Simulation summary

With LDA, we obtain for perovskite rubidium manganese fluoride an a of 4.123 Å. In experiments on RbMnF3 (Pm-3m), a = 4.25 Å (cubic, X-ray diffraction). Calculations on PtPr [Pnma] with rVV10 yield an a of 7.479 Å, a cell length b of 4.685 Å and a c-axis length of 5.832 Å. Calculations on chalcopyrite silver gallium selenide with B3LYP yield an a of 6.134 Å and a c-axis length of 11.271 Å. Experimentally, it has a = 5.985, c = 10.9 Å (chalcopyrite, 298 K). With B3LYP, we obtain for gallium trichloride (GaCl3) [C2/m] (remark: it relaxed far from the starting structure) an a of 18.037 Å, a cell length b of 11.133 Å, a c-axis length of 10.462 Å and an interaxial angle β of 135.26 °. With r²SCAN+D4, we obtain for LiYbW2O8 [P2/c] an a of 4.954 Å, a cell length b of 5.833 Å, a c-axis length of 10.805 Å and an interaxial angle β of 114.63 °. With revTPSS, we obtain for fluorite-type lanthanum dihydride [Fm-3m] an a of 5.642 Å. Experiment gives LaH2 (Fm-3m) a = 5.663 Å (cubic, 0 K). Calculations on K2ZnSn2Se6 [P4/ncc] with r²SCAN+D3 yield an a of 8.150 Å and a c-axis length of 19.580 Å. Experimentally, it has a = 8.151, c = 19.57 Å (293 K, diffraction). With RPBE, we obtain for antigorite (Mg48Si34O147H62) an a of 7.661 Å, a cell length b of 9.430 Å, a c-axis length of 44.364 Å and an interaxial angle β of 91.55 °. With vdW-DF-cx, we obtain for Tl-2212 (Tl-2212) an a of 3.832 Å and a c-axis length of 29.729 Å. Experiment gives Tl2Ba2CaCu2O8 (I4/mmm) a = 3.85, c = 29.4 Å (tetragonal, 2212). With LAK, we obtain for AlB2-type niobium diboride [P6/mmm] an a of 3.113 Å and a c-axis length of 3.363 Å. Experiment gives it a = 3.089, c = 3.3 Å (ε, AlB2 type). With SCAN, we obtain for 1T-titanium disulfide [P-3m1] an a of 3.419 Å and a c-axis length of 5.836 Å. In the lab, it shows a = 3.4, c = 5.69 Å (CdI2 type). With HSE06, we obtain for Sn3Zr5 [P63/mcm] an a of 8.480 Å and a c-axis length of 5.798 Å. Experiment gives it a = 8.461 Å (Mn5Si3 type).